| crystal | space group | case | functional | average volume per atom [Å³/atom] | experimental value |
|---|---|---|---|---|---|
| Fe6In5Pb | Immm | - | PET-OMat-S (machine-learned potential) | 18.5 | - |
| RbCu3TeSe | P3m1 | - | MACE-MPA-0 (machine-learned potential) | 30.1 | - |
| NaAgAl2S4 | I-4 | (001) plane strained biaxially by -2% | HISS | 21.7 | - |
| Cd4SnS5 | Imm2 | - | DFT (PBEsol) | 26.1 | - |
| Cu2Zn3 | R-3m | - | DFT (r2SCAN) | 12.7 | - |
| LaZnSi | I4_1md | - | r2SCAN+D3(BJ)-ATM+SOC | 22.2 | - |
| La2Ni | I4/mcm | - | vdW-DF-cx | 25.4 | - |
| RuIrNi2Si8 | P4/mmm | - | mBEEF | 13.8 | - |
| Sr2CdO2Br2 | C2/m | - | MACE-MPA-0 (machine-learned potential) | 24.1 | - |
| Mg3Cd2ZnS6 | P3m1 | - | r2SCAN+D3(BJ)-ATM | 22.8 | - |
| VNi5 | Cmmm | - | DFT (r2SCAN) | 10.7 | - |
| LaIn2Ge2 | P-3m1 | - | DFT-LDA | 24.8 | - |
| Li3Ag2AuAt6 | P31m | - | hybrid DFT (HSE06) | 37.5 | - |
| TiPtAl | P6_3/mmc | - | DFT (r2SCAN) | 15.3 | - |
| HfRh2Zn | P4/mmm | - | HSEsol+SOC | 14.6 | - |
| La5YAu4Hg2 | I4mm | - | hybrid DFT (HSE06) | 27.4 | - |
| base-centered orthorhombic (BCO) NiTi | - | - | MACE-MPA-0 (machine-learned potential) | 13.8 | NiTi (P21/m): volume 13.70 Å³/atom (diffraction) |
| Ta3Nb3As3Sb2P | C2 | at 4 GPa | DFT (PBEsol) | 17.6 | - |
| Sr2AuO2Cl | R-3m | - | DFT (r2SCAN) | 22.2 | - |
| ScGaO3 | Pcca | - | HSEsol+SOC | 11.3 | - |
| BaB2ZrO6 | R-3 | - | MS1 | 13.3 | BaB2ZrO6 (R3c): volume 13.07 Å³/atom (diffraction) |
| TiSnO4 | I-4m2 | (001) plane strained biaxially by +1.5% | DFT-LDA | 12.4 | - |
| TaNb2Mn3Co3Ga3 | Imm2 | - | DFT (PBEsol) | 12.7 | - |
| NaIBr2 | C2/m | - | optB88-vdW | 37.6 | - |